Calculated properties

At the HSE06 hybrid DFT level, CaAu5Pb2 [Immm] shows a calculated band-gap energy of 0.00 eV.

At the r2SCAN meta-GGA level, Mn2CoInN [P4/mmm] (+2% biaxial strain in the (001) plane, other dimensions held) shows a calculated band-gap energy of 0.00 eV.

According to DFT (PBEsol), Zr4MoN4 [I4/m] has a calculated band-gap energy of 0.00 eV.

According to DFT (PBEsol), BaIr2Ga5 [Immm] (+3% shear strain between [001] and [100]) has a calculated band-gap energy of 0.00 eV.

According to HSE06 hybrid DFT, Ba2AgAuTe2F2 [P-4m2] has a calculated band-gap energy of 1.81 eV.

According to HSEsol, Cr3NbHf2N6 [P3m1] (10 GPa) has a calculated band-gap energy of 0.00 eV.

According to DD-r2SCANH, hexagonal cadmium sulphide ([1-100] axis strained uniaxially by +0.5%) has a calculated band-gap energy of 2.53 eV. In experiments on unstrained CdS (P63mc), the band gap is 2.42 eV.

According to SOGGA, titanium diselenide (TiSe2) [R-3m] (+1.6% (0001) biaxial strain) has a calculated band-gap energy of 0.00 eV. When unstrained TiSe2 (1T, normal state (1x1x1), P-3m1) is measured, the band gap is 0.08 eV (300 K, ARPES).